ScPd2Mg2 [#164] | PET-OMAD-S (machine-learned potential) | formation energy from the elements: -0.6 eV per atom
Hf3Ge3N8 [#166] | r²SCAN | static εr: 24
In3GaN2As2 [Cm], +1% biaxial strain in the (010) plane | r²SCAN | strain energy: 2.212 meV per atom | average in-plane stress (tensile positive): 1.675 GPa
Zr3Al3Si2C4 [#164] | AM05 | DOS within ~0.4 eV of EF: 0.294 states/eV per atom
Mo2Ge [#162] | PET-MAD-S 1.6 (machine-learned potential) | average volume per atom: 19 Å³ per atom
L12 Pd3Sn [#221], +2% biaxial strain parallel to (110) | vdW-DF3-opt1 | average volume per atom: 16 Å³ per atom; vs measured: unstrained Pd3Sn (Pm-3m): volume 15.71 Å³/atom (diffraction)
plutonium trichloride [#176], +1.5% biaxial strain parallel to (0001) | sX-LDA | net magnetic moment μ: 1.2 μ_B/atom
Cd2MgHg2ZnS6 [#8] | GAM | mh* (harmonic average over directions): 0.430 m₀ | excess enthalpy over a mechanical mixture of Cm Cd2Hg3ZnS6 and Cm Cd2Mg3ZnS6: 1.380 meV per atom
rhombohedral lanthanum aluminate, +0.8% [0001] uniaxial strain | HISS | calculated bandgap: 6.1 eV; vs measured: unstrained LaAlO3 (perovskite, R-3c): band gap 5.6 eV
Ta3Ru [#223], at the lattice parameters of Mo3Ru | r²SCAN | DOS within ~0.2 eV of EF: 0.552 states/eV per atom
CdCu2SnTe3Se [#8] | LDA | DOS within ~0.2 eV of EF: 0.063 states/eV per atom
famatinite Cu3SbS4 [#121] | optB88-vdW | average volume per atom: 21 Å³ per atom; vs measured: volume 19.49 Å³/atom (diffraction)
Sc2InAlN4 [#6], +1.5% biaxial strain parallel to (010) | r²SCAN+rVV10 | average volume per atom: 14 Å³ per atom
Cu2TlAlSeS3 [#1] | PBEsol | formation energy from the elements: -0.5 eV per atom
PbSi2CGe2 [P3m1], +2% biaxial strain in the (11-20) plane | PBEsol | average volume per atom: 21 Å³ per atom
Au2CdSiS3Te [Cm] | PBEsol (remark: doubtful: it relaxed to a cell whose proportions differ from the given one's by over 8%) | average volume per atom: 23 Å³ per atom
NbMnRu2 [#123] | optB86b-vdW (remark: doubtful: it includes the strain energy of another functional's geometry) | formation energy from the elements: -0.1 eV per atom
Sc2InAl2N5 [R-3m], -3.6% biaxial strain in the (0001) plane | LDA | calculated bandgap: 0.4 eV
Hg2Cd2Se3Te [#6] | r²SCAN | calculated bandgap: 0.0 eV
Ti2Cu2Si2AsP [#99] | HISS+SOC | calculated bandgap: 0.0 eV
LiCu2AsS4 [#121] | r²SCAN (remark: doubtful) | electron effective mass m*: 0.89 m₀
Zr2Ta3Al [Cmmm] | r²SCAN | DOS within ~0.4 eV of EF: 1.108 states/eV per atom | highest zone-center phonon frequency of the computed cell: 312.4 1/cm
CoIr3Ge4 [Pm] | PBEsol | bulk modulus B: 182 GPa
Ti3AuN [Pm-3m], +1% biaxial strain in the (001) plane | HISS (remark: doubtful: the cells may be in different spin or electronic states, so their differences needn't come from the stated change) | net magnetic moment μ: 0.3 μ_B/atom
krypton [#223] | SevenNet-l3i5+D3(BJ) (machine-learned potential) (remark: without LO-TO splitting) | highest optical phonon frequency at Γ: 94 1/cm
V2Pd5Pt [I4/mmm] | SevenNet-l3i5 (machine-learned potential) (remark: not the ground state) | second-order elastic constant C44: 95.35 GPa | Poisson's ratio νH in the Hill approximation: 0.333 | vL (polycrystal): 4.961 km s⁻¹ | shear sound speed (polycrystalline): 2.484 km s⁻¹ | elastic Debye temperature θD: 336.8 K
NbRu2In [#139] | optPBE-vdW | average volume per atom: 16 Å³ per atom
RbAgTe [#194] | PBEsol (remark: without LO-TO splitting) | highest optical phonon frequency at Γ: 142 1/cm
Hf2V3Cu [#166] | MACE-MPA-0 (machine-learned potential) (remark: without LO-TO splitting) | highest optical phonon frequency at Γ: 250 1/cm
AgCuIn2Te4 [#121] | N12 | formation energy from the elements: -0.2 eV per atom
Y2AgSi [#38] | WC | DOS within ~0.2 eV of EF: 0.782 states/eV per atom | mean Fermi velocity ⟨vF⟩: 2.514 10⁵ m/s
KNaTa2O6 [#225] | WC | calculated bandgap: 2.2 eV